Formula	Space group	Case	Functional	Result	experimental value
C10H10O2S2	C2/c, #15	under biaxial strain of -0.75% in the (010) plane	DD-r²SCANH	calculated min. direct gap 6.416 eV	-
AgNCO	P2_1/m, #11	pressurized to 3 GPa	HSE06+D3	calculated min. direct gap 4.645 eV	-
PdHgF6	R-3, #148	-	HSE06	calculated min. direct gap 3.469 eV	-
C16H10ZnN4O2	P-1, #2	pressurized to 2 GPa	rVV10	calculated min. direct gap 2.281 eV	-
wolframite-type InNbO4	-	-	PBEsol	calculated min. direct gap 3.394 eV	-
Ag2SnSe3	Cmc2_1, #36	-	HSE06	calculated min. direct gap 0.574 eV	-
Pb6SiO8	F-43m, #216	-	HSE06	calculated min. direct gap 3.479 eV; direction-averaged hole mass m_h (harmonic mean) 1.630 mₑ	-
CuAg3Cd2Ge2S2Te6	P1, #1	pressurized to 8 GPa	PBE0	calculated min. direct gap 1.919 eV	-
stibnite Sb2S3	-	+2.25% [001]/[010] shear strain	HSE06+D3	calculated min. direct gap 2.002 eV; strain energy 1.170 meV atom⁻¹; shearing stress 0.682 GPa	unstrained Sb2S3 (Pnma): smallest direct gap 1.72 eV (single crystal, direct, optical absorption)
C4H6	C2/m, #12	-2.25% equibiaxial strain in (001), other strain components zero	r2SCAN	calculated min. direct gap 5.258 eV	-
FeSbSe	P2_1/c, #14	-	HSE06	calculated min. direct gap 1.532 eV	-
Ga2O3	Pbcn	-	PBE0@PBE	calculated min. direct gap 5.017 eV	Ga2O3 (β, C2/m): smallest direct gap 4.9 eV (ARPES)
CaPb2Hf3O9	Cmmm	-	r2SCAN	calculated min. direct gap 3.624 eV	-
Zn8S5Se2Te	P3m1, #156	+1.5% equibiaxial strain in (0001), other strain components zero	HSE06	calculated min. direct gap 1.199 eV; 50th-percentile optical transition energy 6.623 eV	-
ZrTiO4	I-4m2, #119	-	HSE06	calculated min. direct gap 4.045 eV	ZrTiO4 (alloy, Pbcn): band gap 3.65 eV (diffuse reflectance at room temperature)
2H-CuAlO2	P6_3/mmc, #194	+4.5% [1-100]/[0001] shear strain	PBEsol+D3(BJ)	calculated min. direct gap 2.502 eV	-